Pt14CuGe (platinum copper germanide) [P2], (001) surface plane by r2SCAN meta-GGA -> surface energy 1.5 J/m²
CsSc3Te4 (cesium scandium telluride) [P-3m1] by r2SCAN meta-GGA -> volume 31 Å³ per atom
La3CsP2Se2 [R-3m] by HSE06 hybrid DFT -> volume 32 Å³ per atom
BaH2 (barium hydride) [Fm-3m] by r2SCAN meta-GGA -> computed band gap 1.7 eV
La3BSb [Pm-3m] by r2SCAN meta-GGA -> net moment 0.0 μB per atom
LaOs3IrAs12 (lanthanum osmium iridium arsenide) [R-3] by r2SCAN meta-GGA -> density 9.50 g/cm³, cohesive energy 4.64 eV/atom
K2Dy4Cu4S9 (potassium dysprosium copper sulfide) [C2/m] by r2SCAN meta-GGA -> volume 21 Å³ per atom [experiment: volume 21.20 Å³/atom (diffraction)]
LuVO4 (lutetium vanadium oxide) [Cmcm] by r2SCAN meta-GGA -> energy of formation -3.2 eV per atom
Ge2Si17 [R3] by the study of doping limits (r2SCAN, against HSE06's band edges) -> n-type doping limit below the conduction-band bottom -1.19 eV
Cu2MoO4 [C2/c], (100) surface, on: cation by r2SCAN+U -> adsorption energy of CO on a metal or metalloid ion -1.35 eV, adsorption energy of H2O on a metal or metalloid ion -0.65 eV, adsorption energy of CO on a metal or metalloid ion less that of H2O -0.71 eV
WRu2Os intermetallic [Cmcm] by r2SCAN meta-GGA -> density 16.87 g/cm³, energy above competing phases -1 meV/atom, cohesive energy 7.22 eV/atom, states at Fermi level 0.87 per eV per atom
ScFe4B (scandium iron boride) [P6/mmm] by r2SCAN meta-GGA -> volume 12 Å³ per atom
Pt5CuAs (platinum copper arsenide) [P4/mmm], (001) surface plane by r2SCAN+rVV10 -> work function 5.3 eV
IrGe (iridium germanide) [Pnma], (010) surface plane by r2SCAN meta-GGA -> work function 4.8 eV
Cu2NiO4 (copper nickel oxide) [C2/c] by r2SCAN+U -> net moment 0.0 μB per atom
Be6TeS5 [P3m1] by r2SCAN meta-GGA -> net moment 0.0 μB per atom